- Cd3SnTe4 (P4/mmm): PET-OMAD-S (machine-learned potential) GH 22.26 GPa, Hill Young's modulus EH 58.00 GPa, single-crystal elastic constant C11 75.95 GPa, single-crystal elastic constant C12 45.26 GPa, single-crystal elastic constant C13 24.04 GPa, single-crystal elastic constant C33 102.3 GPa
- InGa₆YN₈ (#111): PET-MAD-S 1.6 (machine-learned potential) lowest ω_opt(Γ) (< 0 if imaginary) 115.3 cm^-1
- rutile-type ZrO₂: PET-OMat-S (machine-learned potential) energy relative to the P21/c phase 43.17 meV atom⁻¹
- BiVTe₄ (#10): PBEsol unit-cell edge length a 5.983 Å, lattice parameter b 3.786 Å, unit cell dimension c 7.607 Å, ρ 7.447 g/cm³, avg. NN distance rNN 2.742 Å, conventional-cell β 94.59 deg
- Mo₂SiGe₃ (#38): PBE volume 14.9 A^3/atom
- LiCaAlF6 (P-31c), +0.75% biaxial strain in the (0001) plane: HSE06@PBE computed direct band gap 10.16 eV [observed: unstrained LiCaAlF6 (P-31c): optical gap = 10.7 eV (optical absorption edge)]
- hcp Cu (P63/mmc): PBEsol volume 11.4 A^3/atom [observed: Cu (Fm-3m): volume = 11.79 Å³/atom (293 K, diffraction)]
- PtSn₃P₂ (#1): PET-MAD-S 1.6 (machine-learned potential) volume 23.0 A^3/atom
- Na₄TeO₅ (#2), -2.4% (100) biaxial strain: PET-OMat-S+D3(BJ) (machine-learned potential) volume 11.7 A^3/atom [observed: unstrained Na4TeO5 (P-1): volume = 11.88 Å³/atom (diffraction)]
- YHg (#221): WC (remark: without LO-TO splitting) highest phonon wavenumber at q = 0 (without LO–TO splitting) 102 cm^-1
- CsPbI₃ (#127), -3% (001) biaxial strain: PET-MAD-S 1.6 (machine-learned potential) volume 47.0 A^3/atom [observed: unstrained CsPbI3 (Pnma): volume = 44.51 Å³/atom (295 K, diffraction)]
- fluorite-type CuAl₂: EAM (force field) single-crystal elastic constant C11 121.6 GPa, single-crystal elastic constant C12 83.70 GPa, single-crystal elastic constant C44 -6.82 GPa
- W₂As₃ (#12): PBE d_min(W–first shell) 2.543 Å, longest W bond length in the first coordination shell 2.889 Å
- Cd4S3Se (Pmm2), +0.8% biaxial strain in the (001) plane: MACE-MPA-0 (machine-learned potential) (remark: without LO-TO splitting) highest phonon wavenumber at q = 0 (without LO–TO splitting) 263 cm^-1
- GaB2N2P (P3m1): r2SCAN+rVV10 computed direct band gap 0.916 eV
- Al₄HfZrC₅ (#160), -1.5% (0001) biaxial strain: PBEsol near-Fermi-level density of states (DOS, window half-width ≈ 0.4 eV) 0.168 states/eV per atom, ΔE vs. the undeformed cell 8.217 meV atom⁻¹, ⟨σ∥⟩ (tension positive) -7.612 GPa